## C4H8N10O8 (P-1), (001) in-plane biaxial strain of +1.5%
HSE06+D3(BJ) results
theoretical energy band gap: 3.7 eV

## silica (Ia-3d), (111) in-plane biaxial strain of -0.75%
r²SCAN results
remark: without LO-TO splitting
top zone-centre optical mode: 1227 1/cm
observed: unstrained SiO2 (P42/mnm): highest zone-centre phonon 966.2 cm⁻¹ (Raman)

## TaCoSi (tantalum cobalt silicide) (F-43m)
r²SCAN results
mass density: 10.17 g/cm³
mean nearest-neighbor separation: 2.422 Å
a-axis length: 5.593 Å
avg. NN distance at the Ta site (4 neighbors): 2.422 Å

## In3Te4 (indium telluride) (R-3m), +3% axial strain along [0001] at fixed cross-section
HSE06+D3(BJ) results
theoretical energy band gap: 0.0 eV

## Ti5VAlC3 (titanium vanadium aluminum carbide) (R3m)
GGA-PBEsol results
cell volume per atom: 13 Å^3/atom

## Ta3Pd intermetallic (Pm-3n)
GGA-PBEsol results
lowest optical phonon frequency at Γ (imaginary shown as negative): 84.74 1/cm

## WAlO4 (tungsten aluminum oxide) (C2/m)
PET-MAD-S 1.6 (machine-learned potential) results
cell volume per atom: 10 Å^3/atom

## Ba2IrNiO6 (barium iridium nickel oxide) (Fm-3m)
mBEEF results
largest on-site spin moment: 1.723 μB

## Fe2CoPdNi4 intermetallic (P4/mmm)
HSE results
theoretical energy band gap: 0.0 eV

## thortveitite-type magnesium pyroarsenate (C2/m), +1% axial strain in the [010] direction
r²SCAN results
hole effective mass (harmonic mean over directions): 1.411 m₀
median of the optical transition energies: 11.17 eV
strain energy: 0.355 meV atom⁻¹
uniaxial stress (tension positive): 1.147 GPa

## calcium orthostannate (I4/mmm), under 16 GPa
vdW-DF3-opt2 results
theoretical smallest direct gap: 4.168 eV
observed: Ca2SnO4 (Pbam) at ambient pressure: band gap 5.05 eV

## ytterbium dodecaboride (Fm-3m)
PET-OMat-S (machine-learned potential) results
remark: without LO-TO splitting
top zone-centre optical mode: 1057 1/cm